First-principles data

## claudetite II (As2O3)
r2SCAN results
energy of formation: -1.26 eV per atom
experiment: formation enthalpy = -312.8 kcal/mol for As4O6 (monoclinic, 298 K)

## Sr3Ir8Ge7Si (space group Amm2, #38)
r2SCAN results
energy of formation: -0.61 eV per atom

## Au2MoO4 (space group I41/amd, #141)
HSE06 results
energy of formation: -0.99 eV per atom

## AuInSn (space group F-43m, #216)
r2SCAN results
energy of formation: -0.19 eV per atom

## PrMg35B72 (space group P6/mmm, #191)
r2SCAN results
energy of formation: -0.17 eV per atom

## CaCo3As8O16 (space group P2, #3)
r2SCAN+U results
energy of formation: -1.50 eV per atom

## MgBe2F6 (space group C2/c, #15)
r2SCAN results
energy of formation: -3.55 eV per atom

## wulfenite (PbMoO4) (space group I41/a, #88)
r2SCAN+rVV10 results
energy of formation: -2.01 eV per atom
experiment: formation enthalpy = -1051.9 kJ/mol, or -1.817 eV/atom (wulfenite, 298.15 K)

## NiPt2Cu (space group P4/mmm)
r2SCAN results
energy of formation: -0.13 eV per atom

## TiTaC (space group P21/m, #11)
r2SCAN results
energy of formation: -0.70 eV per atom

## SnF3 (space group C2/c, #15)
r2SCAN results
energy of formation: -2.60 eV per atom

## Ba15BiCu8W8O48 (space group Pm)
r2SCAN+U results
energy of formation: -2.43 eV per atom

## BaPtSi (space group I41md, #109)
r2SCAN results
energy of formation: -0.84 eV per atom

## AlV3O9 (space group P-6c2)
r2SCAN+U results
energy of formation: -2.50 eV per atom

## Cs2PtTe2 (space group C2/m, #12)
r2SCAN+rVV10 results
energy of formation: -0.99 eV per atom

## Cs2Cu2MgZnTe4 (space group C222, #21)
HSEsol results
energy of formation: -0.81 eV per atom

## Zr3Ru2Sn2 (space group I4/mmm), no spin
r2SCAN results
energy of formation: -0.41 eV per atom

## NaIr2Si2 (space group I4/mmm, #139)
r2SCAN results
energy of formation: -0.68 eV per atom

## K2MgP2S6 (space group P21/c)
r2SCAN+rVV10 results
energy of formation: -1.02 eV per atom

## orthorhombic IrSi
r2SCAN results
energy of formation: -0.73 eV per atom
experiment: formation enthalpy = -127.6 kJ/mol (powder, high-temperature mixing calorimetry)

## Co8OsO4(SO4)7 (space group P1, #1)
r2SCAN+U results
energy of formation: -1.41 eV per atom

## Cu2Si2O5 (space group C2, #5)
r2SCAN+U+rVV10 results
energy of formation: -2.17 eV per atom

## Ti3TaAl8 (space group Imm2, #44)
r2SCAN results
energy of formation: -0.42 eV per atom

## Ac3GeS2 (space group Immm, #71)
r2SCAN results
energy of formation: -1.91 eV per atom